Calculated properties

Crystal & Symmetry & Case & Theory & Remark & Highest zone-center phonon frequency [cm⁻¹] & experimental value \\
\hline
2H-GaSb & - & - & WC & without LO-TO splitting & 223 & GaSb (zinc blende, F-43m): highest zone-centre phonon 225.6 cm⁻¹ (Raman scattering) \\
Zr$_{5}$PbBa$_{4}$O$_{15}$ & P4/mmm & - & MACE-MPA-0 (machine-learned potential) & without LO-TO splitting & 737 & - \\
NaSb & P4/mmm & - & PBE+D3 & without LO-TO splitting & 182 & - \\
ZnCa$_{2}$N$_{2}$ & I4/mmm & +2.4% uniaxial strain along [110] & r²SCAN & without LO-TO splitting & 693 & - \\